DFT results

- orthorhombic ScTe6Y (Pmmn, orthorhombic): r2SCAN+rVV10 density 6.42 g/cm³, energy above the convex hull of competing phases 38 meV atom⁻¹, crystal binding energy relative to isolated atoms 3.90 eV atom⁻¹, DOS at the Fermi level 0.23 per eV per atom
- monoclinic FGa3HO6Sc2 (P2/m, monoclinic), temperature: 300: Boltzmann equation in r2SCAN orientation-averaged phonon thermal conductivity at 300 K from r²SCAN Boltzmann transport calculations 10.62 W m⁻¹ K⁻¹, minimum over directions of the lattice thermal conductivity κl at 300 K from r2SCAN Boltzmann transport 3.50 W m⁻¹ K⁻¹, anisotropy factor κ_lat(max)/κ_lat(min) at T = 300 K from the BTE with the r2SCAN meta-GGA 5.80, average phonon broadening relative to mode frequency at 300 K from the BTE with the r2SCAN functional 1.42 %, relative coherence contribution to the lattice thermal conductivity at 300 K (BTE, r2SCAN) 3.11 %
- trigonal HfW2O8 (hafnium tungstate) (P-3m1, trigonal): HSE06 computed bandgap 5.20 eV
- orthorhombic In4O6Sr (Cmcm, orthorhombic): r2SCAN, for the best-conducting or the mean polarisation lowest plasmon resonance energy (max-conductivity or avg. polarization) 2.09 eV
- trigonal BiCoO9Sr2Ti2 (P3c1, trigonal): the Bethe-Salpeter equation (on r2SCAN's bands) S1 exciton binding energy (BSE) 1.210 eV, energy spacing from the lowest singlet exciton (S1) to the first nondark one 1089 meV, exciton singlet–triplet splitting 634.1 meV
- orthorhombic BaMgO6Pt2(001) surface (C2221, orthorhombic): r2SCAN surface energy per unit area 0.88 J/m^2
- rhombohedral AlRu4SiTaTi (R3m, rhombohedral), temperature: 300: r2SCAN (remark: without scattering by electrons) largest principal value of the r2SCAN BTE lattice thermal conductivity tensor at 300 K 16.82 W m⁻¹ K⁻¹, isotropic average of the lattice thermal conductivity tensor at 300 K without isotopic disorder (phonon Boltzmann equation, r2SCAN meta-GGA) 17.20 W m⁻¹ K⁻¹, lattice thermal conductivity along the a axis at 300 K from the Boltzmann transport equation with r2SCAN 16.82 W m⁻¹ K⁻¹, κph(300 K) parallel to b from the Peierls–Boltzmann equation at the r²SCAN level 16.82 W m⁻¹ K⁻¹, r2SCAN BTE lattice thermal conductivity along c at 300 K 13.09 W m⁻¹ K⁻¹
- 6H-GaAs (P63mc): r2SCAN+rVV10 mean atomic volume 22.5 Å3/atom [experiment: GaAs (F-43m): volume 22.59 Å³/atom (diffraction)]
- monoclinic KNiO2 (C2/m, monoclinic), temperature: 300: r2SCAN+U (remark: without scattering by spins) largest eigenvalue of κ_lat (r2SCAN+U, phonon BTE, T = 300 K) 12.43 W m⁻¹ K⁻¹, orientation-averaged κph at 300 K with all elements monoisotopic (Boltzmann transport, r2SCAN with a Hubbard U correction) 5.89 W m⁻¹ K⁻¹, lattice thermal conductivity along the a axis at 300 K from the Boltzmann transport equation with r2SCAN+U 3.22 W m⁻¹ K⁻¹, b-axis κL at 300 K from the phonon BTE with r2SCAN+U 1.59 W m⁻¹ K⁻¹, r²SCAN+U Boltzmann transport lattice thermal conductivity κ_lat along [001] at 300 K 12.42 W m⁻¹ K⁻¹
- orthorhombic NbW3(110) surface (Immm, orthorhombic): r2SCAN surface energy per unit area 3.54 J/m^2
- Hf5Si3 (I4/mcm): r2SCAN magnetic moment 0.00 μB/atom
- monoclinic CrNaNiO8P2 (Cm, monoclinic): r2SCAN+U magnetic moment 0.00 μB/atom
- triclinic Cl6Ga3In3Se5Te (P-1, triclinic): HSE06 computed bandgap 3.32 eV
- orthorhombic CsNiTe (Pnma, orthorhombic): r2SCAN (remark: the magnetic order is undecided) site magnetic moment (max.) 0.54 μ_B, magnetic polarization J 0.00 T, spin polarization ratio at the Fermi energy (absolute value) 0.00 %, energy change from FM to the most stable non-FM ordering 0.0 meV per magnetic atom
- hexagonal Ba4CaNb2O12Ti (P63mc, hexagonal): r2SCAN density 5.71 g/cm³, energy above the convex hull of competing phases 20 meV atom⁻¹, crystal binding energy relative to isolated atoms 6.36 eV atom⁻¹
- tetragonal Au2CuSe4Ta (P-42m, tetragonal), temperature: 600, bands: hse06, carriers: electrons, doping: 19: AMSET without the carriers' screening of phonons (r2SCAN's bands fitted to HSE06's, with spin-orbit coupling) AMSET-predicted Seebeck coefficient α at 600 K for 10¹⁹ cm⁻³ electron doping -272 μV/K, AMSET-calculated power factor (PF) at 600 K, maximised over electron concentration 10.4 μW/(cm K²), AMSET-calculated best-axis power factor (PF) at 600 K, maximized over electron concentration 12.6 μW/(cm K²), AMSET n-type PF_best/PF_worst at 600 K and the optimal doping for the best axis 1.4, peak n-type ZT at 600 K with an assumed lattice thermal conductivity 0.48
- Gd2ZrO5 (Cmcm): r2SCAN (remark: without LO-TO splitting) highest optical phonon frequency at Γ 689 cm-1
- triclinic Br5LiO4W2 (P-1, triclinic): G₀W₀@r2SCAN (with r2SCAN's spin-orbit coupling added) computed smallest direct gap from G0W0 with spin-orbit coupling 2.19 eV, computed difference between the direct and fundamental band gaps (G0W0+SOC) 0.00 eV
- Ti2NbSi (Cmcm): r2SCAN phonon-limited electrical resistivity at 300 K in the lowest-resistivity direction 33.73 uOhm cm
- tetragonal TiF4 (titanium tetrafluoride) (I4/mmm, tetragonal): optB86b-vdW density 3.32 g/cm³, energy above the convex hull of competing phases 54 meV atom⁻¹ [experiment: TiF4 (Pnma): density 2.8 g/cm³ (298 K)]
- orthorhombic HLa2O2P (Imm2, orthorhombic): r2SCAN+D4 modulus of rigidity (G) 25 GPa, modulus of elasticity 66 GPa
- Cd3BeSe4 (P-43m): r2SCAN+rVV10 formation energy -0.74 eV atom⁻¹
- rhombohedral (PH4)Br·3HF (R3, rhombohedral): HSE06 computed minimum vertical gap between the valence and conduction bands 6.45 eV, computed band gap including spin-orbit coupling 6.11 eV
- orthorhombic RuSeSi (Pmn21, orthorhombic): r2SCAN mean atomic volume 16.5 Å3/atom
- HoIr3O6 (C2/m): r2SCAN mean atomic volume 12.5 Å3/atom
- ZnAl (P63/mmc): r2SCAN average interband ε2 from 800 to 2500 nm 151.5, average 700–1350 nm optical absorption per particle volume for a small spherical nanoparticle in water 0.6 μm² per μm³, average 400–700 nm optical absorption per particle volume for a small spherical nanoparticle in water 2.7 μm² per μm³
- InGa2AlBi2Sb2 (Pmm2): r2SCAN, with independent particles optical constant k of the film at 365 nm 2.56, real part of the film's complex refractive index at 365 nm 3.99
- monoclinic C3CaMg2O9(20-1) surface (Cc, monoclinic): r2SCAN (remark: may be polar) surface energy per unit area 1.04 J/m^2
- monoclinic LaLuO6V2 (P21, monoclinic): r2SCAN+U modulus of rigidity (G) 61 GPa, modulus of elasticity 166 GPa
- rhombohedral NF3 (nitrogen trifluoride) (R3c, rhombohedral), (10-17) facet: r2SCAN+rVV10 surface energy per unit area 0.07 J/m^2
- AlMoO3 (P63/mmc): r2SCAN+U bulk modulus B 218 GPa
- rhombohedral CdInPS (R3m, rhombohedral), temperature: 300, grain: 20: r2SCAN+rVV10 largest principal value of the r2SCAN BTE lattice thermal conductivity tensor at 300 K 17.56 W m⁻¹ K⁻¹, isotropic average of the lattice thermal conductivity tensor at 300 K without isotopic disorder (phonon Boltzmann equation, r2SCAN meta-GGA) 17.74 W m⁻¹ K⁻¹, τ_4ph⁻¹/τ_tot⁻¹ for heat-carrying modes (r2SCAN-BTE, T = 300 K) 26.6 %, r2SCAN BTE mean free path Λ50 at 50% thermal conductivity accumulation at 300 K 175.4 nm, lattice thermal conductivity along the a axis at 300 K from the Boltzmann transport equation with r2SCAN 17.56 W m⁻¹ K⁻¹, κph(300 K) parallel to b from the Peierls–Boltzmann equation at the r²SCAN level 17.56 W m⁻¹ K⁻¹